Computed values

- PbCa2F6 (P-3m1), (10-10) facet, 13.7 Å slab: PBE0@PBE theoretical band gap 6.79 eV
- YSc2In2N5 (C2/m), (100) facet, 9.5 Å slab: rVV10 theoretical band gap 0.00 eV
- SnHfO4 (I41md), (110) surface, 9.7 Å film: PBE0@PBE theoretical band gap 4.86 eV
- α-quartz germanium(IV) oxide (P3221), (0001) facet, 9.6 Å slab: HSE06 hybrid DFT theoretical band gap 5.13 eV; vs observed: bulk GeO2 (hexagonal, quartz type, P3121): band gap 6.6 eV
- Ga2AlAs3, slab model of the (11-20) surface, thickness ≈ 8 Å, indexed as {110} in the underlying cubic cell: HSE06@PBE theoretical band gap 1.68 eV
- Fe3Sn (P63/mmc), (0001) facet, 8.5 Å slab: LDA (VWN) theoretical band gap 0.00 eV
- ordered Zr0.25Ti0.75N (P4/mmm): GGA-PBEsol theoretical band gap 0.00 eV
- rhombohedral boron nitride, nanosheet, thickness of 2 layers: HSE06 hybrid DFT theoretical band gap 5.71 eV; vs observed: BN (R3m): optical gap 6.15 eV (film, 1 layer, 4 K, deep-UV reflectance contrast)
- indium monoantimonide, slab model of the (110) surface, thickness ~9 Å, As replacing the outermost Sb atoms: HSE06@PBE theoretical band gap 0.94 eV
- rhodium monosilicide (P21/c), (010) facet, 9.2 Å slab: LDA (VWN) theoretical band gap 0.00 eV
- W2Ni (I4/mmm), (110) facet, 9.0 Å slab: GGA-PBE theoretical band gap 0.00 eV
- beta-elemental tin (I41/amd), (110) facet, 12.4 Å slab: GGA-PBE theoretical band gap 0.00 eV; vs observed: bulk Sn (I41/amd): band gap 0 eV (a metal, no gap)
- YCuCoP2 (I-4m2), (100) facet, 3.9 Å slab: GGA-PBEsol theoretical band gap 0.00 eV
- ordered Na0.75Li0.25Br (P-43m): AM05 theoretical band gap 4.36 eV
- Ga3P2As (I-4m2), (100) facet, 5.8 Å slab: HSE06@PBE theoretical band gap 0.85 eV
- Ca2TiGeO6 (P4/mmm): mBJ theoretical band gap 2.94 eV